r2SCAN+U+rVV10 gives KAg2MnBr6 (potassium silver manganese bromide) (No. 1) a spacing between the uppermost valence band and the next one of like spin of 0.02 eV.
r²SCAN gives AuSc6As2Se3 (No. 12) a number of 4p electrons per arsenic atom in filled states of 4.1, a band center ε_4p − EF of occupied As states of -3.31 eV, a number of 4p electrons per selenium atom in filled states of 4.8 and a band center ε_4p − EF of occupied Se states of -4.74 eV.
r²SCAN gives Ti4PdAl5 intermetallic (No. 123) a bulk modulus of 121 GPa.
r²SCAN gives SrCa2Mg2 (P4/mbm) an elastic tensor component C11 of 33.7 GPa, an elastic tensor component C12 of 16.1 GPa, an elastic tensor component C13 of 17.4 GPa, an elastic tensor component C33 of 26.2 GPa, an elastic tensor component C44 of 15.1 GPa and an elastic tensor component C66 of 12.0 GPa.
r²SCAN predicts that Ta3WRu intermetallic (No. 63) has an Im ε_inter at ħω = 3 eV of 24 and an Im ε_inter at ħω = 5 eV of 15.
r2SCAN+rVV10 gives Na2AuSb (sodium gold antimonide) (No. 63) a mean atomic volume of 25.1 Å^3/atom. As measured, it has a volume of 25.62 Å³/atom (diffraction).
r²SCAN predicts that Tb3MnB7 (terbium manganese boride) (No. 63) has a rigidity modulus of 145 GPa, a Young's modulus of 335 GPa, a Poisson's ratio of 0.16, a mass density of 7.92 g cm⁻³, a bulk modulus of 163 GPa and an AU of 0.07.
r²SCAN gives Y5Te (yttrium telluride) (No. 123) a zz component of the Te electric-field-gradient tensor in its principal axis system of 18.4 ×10²¹ V/m² and a (Vxx − Vyy)/Vzz at the Te site of 0.00.